Plasma energy, by material and method

CaF2-type CoSi2. Calculations give 6.467 eV with PBEsol, 6.54 eV with r2SCAN, from the Fermi surface, 6.337 eV with PBE, 6.563 eV with LDA, 6.55 eV with r2SCAN, from the optical spectrum, 6.296 eV with RPBE, 6.567 eV with r2SCAN+rVV10 and 6.55 eV with r2SCAN. Measurements give 5.8 eV (optical).

CaNi2As2 (I4/mmm). Calculations give 4.71 eV with PBE, from the Fermi surface, 4.85 eV with r2SCAN, from the Fermi surface, 4.85 eV with r2SCAN, 4.808 eV with PBEsol and 4.84 eV with r2SCAN, from the optical spectrum. Experiment gives 4.34 eV (single crystal, in the basal plane, 300 K, ab-plane reflectance).

LuNi2B2C (I4/mmm). Calculations give 4.647 eV with PBE, 4.8 eV with r2SCAN and 4.683 eV with PBEsol. In the lab it is 4 eV (single crystal).

Nb3SiTe6 (Pnma). Calculations give 1.18 eV with r2SCAN+rVV10. Measurements give 1.18 eV (along a, 300 K, infrared conductivity).